Calculated properties

compound; symmetry; system; theory; computed bandgap [eV]; experimental value
LiLuNiGe; F-43m; (110) face, 4.3 Å film; hybrid DFT (HSE06); 0.00; -
CaIrSn3; I4mm; (100) face, 9.5 Å film; hybrid DFT (HSE06); 0.00; -
Cd2HgS2Te; I-4m2; (100) face, 8.6 Å film; vdW-DF3-opt1; 0.77; -
VTe4; P4/nbm; -; HSE06+D3(BJ); 0.00; -
SrCu; R-3m; (11-20) face, 8.5 Å film; hybrid DFT (HSE06); 0.00; -
ScTeSe4; C2/m; two-dimensional crystal, 3 layers; mBEEF; 0.00; -
TaWC2; -; (11-20) slab, about 7 Å thick, with Mo for the outermost Ta; DFT (r2SCAN); 0.00; -
PbCdSnSe3; C2; -; r2SCANh; 0.49; -
VNbO4; C2/c; -; hybrid DFT (HSE06); 2.09; -
M'-YTaO4; -; -; evGW@r2SCAN; 6.54; optical gap 5.1 eV (at an unstated temperature, from absorption and luminescence, on a powder)
MgZnSSe; Cm; -; DFT (r2SCAN); 2.64; -
RuPtO4; P2_1/c; -; PBEsol+DMFT; 0.00; -
MgCd4Se2Te3; Cm; -; hybrid DFT (HSE06); 1.60; -
TaW2Mo; Immm; (010) face, 6.7 Å film; DFT (LDA); 0.00; -
NiCu3; P4/mmm; (110) face, 3.5 Å film; HISS; 0.00; bulk Cu0.75Ni0.25 (alloy, Fm-3m): band gap 0 eV (metallic, no gap)
MgZr2Pt; P4mm; (110) surface, 9.4 Å film; mBEEF; 0.00; -